Simulation summary

- 1T-tin(IV) selenide: DFT-HSE06 calculated smallest direct gap 1.524 eV [measured: smallest direct gap = 1.62 eV (optical measurement)]
- zinc silicon nitride (ZnSiN$_2$) [R3m]: HSE06@PBE calculated smallest direct gap 2.053 eV
- SrPbF4 [R-3m]: HSE06@PBE calculated smallest direct gap 6.331 eV
- tetragonal tin(II) fluoride(001) surface, film thickness 6.2 Å: DFT-HSE06 (remark: doubtful: the step to a band edge, which was taken from another method's bands, may not hold here) calculated smallest direct gap 4.226 eV
- Cd$_2$PI(11-20) surface [R3m], film thickness 8.7 Å: DFT-r2SCAN calculated smallest direct gap 1.777 eV
- Zn2SSe [P3m1], (11-20) surface, 5.9 Å film: RPBE calculated smallest direct gap 2.546 eV
- CdZnBr$_4$ [C2/m]: HSE06@PBE calculated smallest direct gap 4.141 eV
- wurtzite CdSe [P63mc]: DFT-PBEsol calculated smallest direct gap 0.531 eV [measured: band gap = 1.7 eV (bulk)]
- InGa$_2$P$_3$(10-10) surface [P6$_3$mc], film thickness 3.4 Å: HSE06@PBE calculated smallest direct gap 2.768 eV
- Al$_4$PAs$_2$Sb(11-20) surface [R3m], film thickness 8.1 Å: HSEsol calculated smallest direct gap 1.837 eV
- zinc telluride (ZnTe) [F-43m], (110) face, film thickness 6.4 Å: LDA+U calculated smallest direct gap 1.896 eV [measured: bulk ZnTe (zincblende, F-43m): band gap = 2.3 eV]
- Al$_3$InN$_4$ [Cm]: DFT-HSE06 calculated smallest direct gap 3.525 eV